DFT results

Ba<sub>2</sub>ZnSi<sub>2</sub>O<sub>7</sub> [C2/c]
functional: PBEsol
electronic permittivity: 3.23

lithium metagermanate (Li<sub>2</sub>GeO<sub>3</sub>) [Cmc2<sub>1</sub>]
functional: r2SCAN0
electronic permittivity: 2.69

ordered Ba<sub>0.9</sub>Sr<sub>0.1</sub>TiO<sub>3</sub> [P4]
functional: r2SCAN
electronic permittivity: 5.47

ZnTe [F-43m], on the r2SCAN+D4 structure
functional: r2SCAN
electronic permittivity: 7.83
expt.: electronic permittivity 7.28 (sphalerite)

YAG (Y3Al5O12) [Ia-3d]
functional: revPBE
electronic permittivity: 3.62
expt.: electronic permittivity 3.5 (garnet)

danburite (CaSi<sub>2</sub>B<sub>2</sub>O<sub>8</sub>)
functional: r2SCAN0
electronic permittivity: 2.57

diamond (carbon)
functional: HSE06+D3
electronic permittivity: 5.56
expt.: electronic permittivity 5.67 (diamond, square of refractive index, optical refractive index)

indium(I) iodide (InI) [Cmcm]
functional: r2SCANh
electronic permittivity: 7.73
expt.: electronic permittivity 7.7

HgIn2Te4 [I-42m], on the r2SCAN+rVV10 structure
functional: r2SCAN+rVV10 with independent particles and r2SCAN+rVV10's gap
electronic permittivity: 10.5
expt.: electronic permittivity 8.53 (defect stannite, single crystal, along c, 300 K, infrared reflectivity)

Ca3Ga3TaSi2O14 [P321]
functional: r2SCAN
electronic permittivity: 3.28

CaC2-type barium peroxide
functional: PBEsol
electronic permittivity: 3.67

rock-salt sodium chloride [Fm-3m]
functional: r2SCAN+D3
electronic permittivity: 2.44
expt.: electronic permittivity 2.25 (cubic)

BaEr<sub>2</sub>ZnO<sub>5</sub> [Pnma]
functional: B3LYP
electronic permittivity: 3.94

CdCl2-type cobalt(II) chloride [R-3m]
functional: PBE+U
electronic permittivity: 3.18

Bi<sub>4</sub>O<sub>3</sub>(BO<sub>3</sub>)<sub>2</sub> [P2<sub>1</sub>/c]
functional: r2SCAN
electronic permittivity: 5.00

LaPO4 [P21/c]
functional: r2SCAN0
electronic permittivity: 3.07

NbSbO<sub>4</sub> [Pna2<sub>1</sub>]
functional: r2SCAN0
electronic permittivity: 4.93

double perovskite Ca<sub>2</sub>AlTaO<sub>6</sub>
functional: revPBE
electronic permittivity: 4.28

α-niobium dioxide
functional: r2SCAN+D3
electronic permittivity: 9.83
expt.: electronic permittivity 7.2 (low-temperature phase (distorted rutile), in the basal plane, 298 K, IR reflectance oscillator fit)

GdFeO3 [Pnma]
functional: HSEsol
electronic permittivity: 5.19

kyawthuite (bismuth antimonate)
functional: HSE06
electronic permittivity: 4.60

alpha-SnSe [Pnma]
functional: B3LYP
electronic permittivity: 8.16
expt.: electronic permittivity 16 (single crystal, along c, 295 K, far-infrared reflectance)

1:2 ordered perovskite barium magnesium niobate
functional: r2SCAN+D3
electronic permittivity: 4.50

galena (lead(II) sulfide)
functional: revPBE+D3
electronic permittivity: 16.6
expt.: electronic permittivity 17.2 (cubic)